Simulation summary

Crystal	Space group	Case	Method	Remark	Result	measured
HfWNbN3	Imm2	-	PET-MAD-S 1.6 (machine-learned potential)	-	formation enthalpy -1.01 eV atom⁻¹	-
Eu2PtAu	Fm-3m	-1.2% biaxial strain in the (001) plane	GGA-PBEsol	-	mean Fermi velocity ⟨vF⟩ 2.206 10⁵ m/s; largest on-site spin moment 6.513 Bohr magnetons; E_strain 1.879 meV per atom; mean in-plane normal stress in the tension-positive convention -1.127 GPa	-
NaScSi₂O₆	#15	-	HSEsol	-	calculated band gap Eg 7.01 eV	-
Ba₃Ti₂ZrO₉	#65	-0.8% equibiaxial strain in (001)	r²SCAN	-	average volume per atom 13.3 Å³ per atom	-
MgO	F-43m	-	rSCAN	-	average volume per atom 11.8 Å³ per atom	MgO (Fm-3m): volume = 9.34 Å³/atom (296 K, diffraction)
ZnO	F-43m	+3.6% shear strain between [001] and [110]	MACE-MPA-0 (machine-learned potential)	-	E_strain 3.279 meV per atom; shear stress component 2.365 GPa	-
TiRuIrAl	#99	+1% [110] uniaxial strain	GGA-PBEsol	-	calculated band gap Eg 0.00 eV	-
Cr₅NiTe₆	#164	-	WC	-	mean density of states in a window of roughly ±0.4 eV centred on EF 0.608 states/eV per atom; electron spin polarization in an energy window around EF 45.36 %; largest on-site spin moment 3.622 Bohr magnetons	-
GeS	#160	-1.5% equibiaxial strain in (0001)	GW (G0W0@PBE)	doubtful: the gap is so narrow that the bands may be crossed or inverted	calculated lowest direct band-gap energy E_dir 0.329 eV	unstrained GeS (Pnma): smallest direct gap = 1.7 eV (single crystal, 20 K, photoreflectance)
InBP₂	#115	-	PBEsol+D3(BJ)	doubtful	mean density of states in a window of roughly ±0.2 eV centred on EF 0.033 states/eV per atom	-
CaGeSn₂O₆	#123	-	r²SCAN	doubtful	me* 0.65 mₑ	-
SnSSe	-	sheet, in-plane uniaxial ε = +1.5%, ⊥ shortest lattice translation	HSE06@PBE	-	ionization potential 6.60 eV	-
CoVSe₄	#65	-	GGA-PBE	-	mean density of states in a window of roughly ±0.2 eV centred on EF 0.750 states/eV per atom	-
WS₂	#194	+1% equibiaxial strain in (0001)	GFN1-xTB (tight binding)	-	E_strain 2.479 meV per atom; mean in-plane normal stress in the tension-positive convention 2.294 GPa	-
Li₆CdCl₈	#225	-	DFT-LDA	-	formation enthalpy -1.87 eV atom⁻¹	-
GeSc₂Se₂Te₂	#160	-	r²SCAN+rVV10	-	calculated band gap Eg 0.00 eV	-